Benchmark for Na3ScBr6 (P-31c)

### Volume
| source | value | notes |
|---|---|---|
| expt. | 29.78 Å³/atom | diffraction |
| PBE | 31.37 Å³/atom | calculated |
| r2SCAN+rVV10 | 29.01 Å³/atom | calculated |
| r2SCAN | 29.96 Å³/atom | calculated |
| CHGNet 0.3.0 (machine-learned potential) | 31.81 Å³/atom | calculated |
| HSE06 | 30.73 Å³/atom | calculated |
| PBEsol | 29.65 Å³/atom | calculated |

### Lattice constant a
| source | value | notes |
|---|---|---|
| expt. | 7.251 Å | diffraction |
| PBEsol | 7.27 Å | calculated |

### Lattice constant c
| source | value | notes |
|---|---|---|
| expt. | 13.081 Å | diffraction |
| PBEsol | 12.96 Å | calculated |